First-principles data

Q: What does HSE06 hybrid DFT give for ilmenite sodium bismuthate(V) in R-3, #148?
A: The volume per atom is 14.4 Å³ per atom.
When NaBiO3 (R-3) is measured, the volume is 14.30 Å³/atom (diffraction).

Q: What does r2SCAN+U give for the potassium sodium iron oxide K$_{3}$NaFe$_{2}$O$_{8}$ in P-3m1, #164?
A: The volume per atom is 15.4 Å³ per atom.

Task: estimate the r2SCAN meta-GGA result for Nb$_{3}$GeC in Cmcm, #63.
Answer: volume per atom 14.8 Å³ per atom

Task: estimate the r2SCAN meta-GGA result for lithium aluminum chloride in P2$_{1}$/c, #14.
Answer: volume per atom 24.6 Å³ per atom
When it is measured, the volume is 24.63 Å³/atom (diffraction).